Calculations on In4GaAs4N (space group I4/m) with DFT-r2SCAN yield a crystallographic density D_x of 6.899 g/cc, an average nearest-neighbour interatomic distance of 2.448 angstrom, a cell parameter a of 8.551 angstrom, a unit-cell edge length c of 5.548 angstrom, an average distance between N and its 6 nearest neighbours of 2.461 angstrom and an average distance between As and its 6 nearest neighbours of 2.814 angstrom.
With DFT-r2SCAN, we obtain for BaSn3(0001) (space group P63/mmc) (5.4 Å film) a calculated bandgap of 0.0 eV. In experiments on bulk BaSn3 (P63/mmc), the band gap is 0 eV (metallic, no gap).
Calculations on RuNbO4(100) (space group P-421m) (9.6 Å film) with HISS (remark: doubtful: it includes the strain energy of another functional's geometry) yield an E_surf of 1.1 J/m2.
Calculations on BiSb3Te6 (space group Pm) with r2SCAN+D3(BJ) yield an enthalpy of formation of -0.2 eV/atom.
Calculations on the (10-11) surface of yttrium(III) selenide (Y2Se3) (space group R-3c) (8.8 Å film) with DFT-HSE06 yield an ionization potential (IP) of 7.0 eV.
With DFT-r2SCAN, we obtain for Al substituting for Zn in Ca3Pt7Zn2 (space group C2/m) (1 in 6) a substitutional energy of -1.0 eV.
With MGGAC, we obtain for the (101) surface of Mn2GeSe4 (space group I-42m) (10.1 Å film) (remark: not the ground state) a highest spin magnetic moment among all atomic sites of 4.507 Bohr magnetons.
Calculations on the (101) surface of rutile SnO2 (space group P42/mnm) (10.7 Å film) with DFT-HSE06 yield a calculated minimum vertical band gap of 2.309 eV. Measurements on bulk SnO2 (P42/mnm) find a band gap of 3.6 eV (bulk).
Calculations on CdZnSSe (space group P-4m2) with DFT-HSE06 yield a calculated widest band gap in the vicinity of the Fermi level of 2.071 eV and a calculated HOMO-LUMO gap of 2.071 eV. Experimentally, Cd0.5Zn0.5S0.5Se0.5 (wurtzite, P63mc) has a band gap of 2.45 eV (film, 300 K, optical transmission).
With PET-MAD-S 1.6 (machine-learned potential), we obtain for the neutral Zr_Hf defect (site 3 of 3) in Hf6ZrN7 (space group C2/m) (42-atom cell, from the pure elements) a defect formation enthalpy ΔH_f of -0.2 eV.
Calculations on the neutral V_C defect (site 1 of 5) in Si7C5 (space group Pm) (48-atom cell) with DFT-r2SCAN yield a largest atomic shift in the host crystal of 1.166 angstrom.
With BEEF-vdW, we obtain for the Pb_Sb defect in Mn2Ni9Sb (space group P4/mmm) (1 in 4) (remark: doubtful: it includes the strain energy of another functional's geometry) a substitutional energy of 1.4 eV.
Calculations on YNbN2(010) (space group Pnma) (6.5 Å film) with DFT-HSE06 yield a density of states within about 0.2 eV of the Fermi energy of 0.378 states/eV per atom.
Calculations on GaAl3N4 (space group P-4m2) with DFT-r2SCAN yield a cell parameter a of 3.115 angstrom and a unit-cell edge length c of 8.789 angstrom.
With rVV10, we obtain for an isolated sheet of Zr4S5SeTe2 (space group Pm) (1 layer) (remark: doubtful) a WF of 5.2 eV.
Calculations on TiVIn (space group I4mm) with DFT (LDA) (remark: doubtful: it includes the strain energy of another functional's geometry) yield a ΔE_mix vs. I4/mmm V2In and I4/mmm Ti2In of 80.36 meV/atom.
With DFT-HSE06, we obtain for the neutral Hg_Pb defect (site 2 of 2) in Pb2Sn3HgS6 (space group P1) (36-atom cell, from the pure elements) (remark: doubtful: it includes the strain energy of another functional's geometry) a defect formation enthalpy ΔH_f of 0.7 eV.
With rev-vdW-DF2, we obtain for Au2Zn2In(100) (space group P4/mbm) (3.9 Å film) (remark: doubtful) a WF of 4.6 eV.
Calculations on the neutral V_In defect in Ir7In (space group Fm-3m) (32-atom cell, In-rich) with LAK (remark: doubtful: it includes the strain energy of another functional's geometry) yield a defect formation enthalpy ΔH_f of 0.4 eV.
With DFT-HSE06, we obtain for the Sn_Nb defect in Nb4O5 (space group P42/nmc) (1 in 16) (remark: doubtful: a missing or small moment may come from starting with too little spin, or none) a density of states within about 0.4 eV of the Fermi energy of 0.150 states/eV per atom.
With DFT-HSE06, we obtain for the neutral Pd_Se defect (3-fold site) in Pd5Se8 (space group I-4m2) (26-atom cell, Pd-rich) (remark: doubtful: it includes the strain energy of another functional's geometry) a defect formation enthalpy ΔH_f of -0.1 eV.
With EV93, we obtain for PdSe6I2 (space group P-1) (remark: doubtful) a conduction-band effective mass of 0.78 m₀.
With rMS-RPBEl, we obtain for the (100) surface of MgGa2Al2 (space group I4/mmm) (4.1 Å film) (remark: doubtful) a density of states within about 0.2 eV of the Fermi energy of 0.387 states/eV per atom.
With rMS-RPBEl, we obtain for YAlC(110) (space group Cmcm) (6.5 Å film) a calculated bandgap of 0.0 eV.
Calculations on the Pt_Ti defect in TiPdGe (space group P31m) (1 in 9) with DFT-PBEsol yield a density of states within about 0.4 eV of the Fermi energy of 0.698 states/eV per atom.
With DFT-PBEsol, we obtain for V6CrMo4In (space group Imm2) a bulk modulus B_0 of 219 GPa.
Calculations on RuRh2Ga3(110) (space group P4/mmm) (8.5 Å film) with r2SCAN+D3(BJ) yield a density of states within about 0.2 eV of the Fermi energy of 0.504 states/eV per atom.
With r2SCAN+rVV10, we obtain for Ti2CuH2 (space group I4/mmm) a mean atomic volume of 10 Å3/atom.
Calculations on the neutral Bi_La defect (site 2 of 2) in La2BiFeO6 (space group R3) (30-atom cell, from the pure elements) with r2SCAN+rVV10 yield a defect formation enthalpy ΔH_f of 5.9 eV.
Calculations on the (10-11) surface of yttrium disilicide (YSi2) (space group P6/mmm) (15.7 Å film) with DFT-PBEsol yield a WF of 4.1 eV. When YSi2 (phase not stated) is measured, the work function is 3.48 eV (thermionic emission).
With DFT-PBEsol, we obtain for the neutral Mg_Zn defect (site 2 of 2) in MgZn2O3 (space group Pmn21) (48-atom cell) a calculated widest band gap in the vicinity of the Fermi level of 1.264 eV and a calculated HOMO-LUMO gap of 1.264 eV. In experiments on MgZn2O3 (alloy, P63mc), the band gap is 3.99 eV (film, optical transmission).
With r2SCAN+rVV10, we obtain for the neutral V_Ni defect (next to 4 Al, 4 Cu and 4 Ni) in Ni3CuAl2 (space group Cmmm) (36-atom cell, from the pure elements) (remark: doubtful: it includes the strain energy of another functional's geometry) a defect formation enthalpy ΔH_f of 1.5 eV.